orthorhombic PtSi [Pnma]
functional: vdW-DF-cx
remark: doubtful: it includes the strain energy of another functional's geometry
energy of formation: -0.63 eV/atom
measured: formation enthalpy = -120 kJ/mol (298.15 K)

HfNbTa6Si8 [Amm2]
functional: PET-OMat-S (machine-learned potential)
transverse speed of sound in a polycrystal: 2.424 km/s
elastic Debye temperature: 319.5 K

AgPb intermetallic, (110)-oriented film, t ≈ 13 Å, outermost Ag atoms replaced with Hg
functional: r2SCAN meta-GGA
work function: 4.13 eV

Mo6InAs (molybdenum indium arsenide) [Pm-3], gallium at the indium position (Ga_{In}), 1 out of 4
functional: DFT (PBEsol)
lattice constant a: 4.964 Å
mean distance from the doped site to its 12 nearest neighbours: 2.738 Å
change in volume per atom: -1.139 %

4H-Ge [P63/mmc], (0001) surface, 6.6 Å film, hydrogen-capped
functional: HSE06 hybrid DFT
theoretical smallest direct gap: 1.459 eV

GaAlAs2 [Pmc21]
functional: DFT (PBEsol)
volume: 22.8 Å³/atom

LaScGe (lanthanum scandium germanide) [I4/mmm], (100) slab, 4.3 Å thin film
functional: PET-MAD-S 1.6 (machine-learned potential)
surface energy: 1.07 J/m2

LiSnSb (lithium tin antimonide) [Cmc2_1], (100) slab, 6.4 Å thin film
functional: DFT (PBE)
ionization energy: 3.77 eV